Simulation summary

hafnium tin platinum selenide (HfSnPtSe₆) in R3 was studied in HSE06+D3(BJ), where its theoretical smallest direct gap equals 1.767 eV, its hole mass (harmonic mean over directions) equals 0.388 m_e, its elastic constant C11 equals 1.12 GPa, its elastic constant C12 equals 144.8 GPa, its elastic constant C13 equals 21.09 GPa and its elastic constant C33 equals 41.46 GPa. Ti3S3Se2Te in R3 (at 1.5 GPa) was studied in r2SCAN+D3(BJ) (remark: without LO-TO splitting), where its highest zone-center phonon frequency equals 369 cm⁻¹. mercury zinc selenide (HgZnSe₂) in P3m1 was studied in HSE06, where its volume equals 26.3 Å³ per atom. chromium tin germanide (Cr₂SnGe₃) in Amm2 was studied in HSE06, where its theoretical band gap equals 0.53 eV. Within r2SCAN, La10CuAu in I4/mmm is found to have a volume of 32.9 Å³ per atom. titanium arsenide (TiAs) in P6₃/mmc (under uniaxial strain of +3% in the [112̄0] direction) was studied in LDA, where its density of states within about 0.2 eV of the Fermi level equals 0.436 states/eV per atom, its energy relative to the unstrained cell equals 6.910 meV/atom and its uniaxial stress, positive in tension equals 4.469 GPa. sodium lanthanum vanadium oxide (NaLaVO₄) in P4/nmm (under uniaxial strain of -1.5% in the [001] direction) was studied in r2SCAN (remark: not the ground state; without LO-TO splitting), where its highest zone-center phonon frequency equals 967 cm⁻¹. silver gold selenide (Ag₃AuSe₂) in R32 was studied in LDA, where its volume equals 20.9 Å³ per atom. When Ag3AuSe2 (I4132) is measured, the volume is 20.62 Å³/atom (diffraction). Within PBEsol, KIn3As2Te2 in P-4m2 (remark: doubtful: the gap is so narrow that the bands may be crossed or inverted) is found to have a theoretical smallest direct gap of 0.132 eV. Within PBEsol, Hg3TeS2 in C2 (on the lattice of Cd3TeS2) (remark: without LO-TO splitting) is found to have a highest zone-center phonon frequency of 312 cm⁻¹. Within HSE06, SiGe₄C in P3m1 (P = 4.5 GPa) is found to have a volume of 17.9 Å³ per atom. Within r2SCAN+rVV10, SrGe2Br3Cl3 in Cm is found to have a hole mass (harmonic mean over directions) of 1.250 m_e and a highest zone-centre vibration of the computed cell of 219.6 cm⁻¹. Within r2SCAN, Ta₈SiC₃ in P3̄m1 is found to have a formation energy of -0.39 eV per atom. silver thallium selenide (AgTlSe₂) in R3̄m (+2.4% (112̄0) biaxial strain) was studied in HSE06 (remark: doubtful: the cells may differ in a second way, such as a distortion that only some of them made, so their differences needn't come from the stated change; without LO-TO splitting), where its highest zone-center phonon frequency equals 176 cm⁻¹. Rb4HClBr2 in P2/m was studied in PBEsol, where its static dielectric constant equals 6.9. Cd2SnS2Te in P3m1 was studied in PET-MAD-S 1.6 (machine-learned potential), where its shear modulus (Hill average) equals 19.06 GPa, its Young's modulus (Hill average) equals 51.31 GPa, its elastic constant C11 equals 82.06 GPa, its elastic constant C12 equals 48.13 GPa, its elastic constant C13 equals 38.54 GPa and its elastic constant C33 equals 85.80 GPa.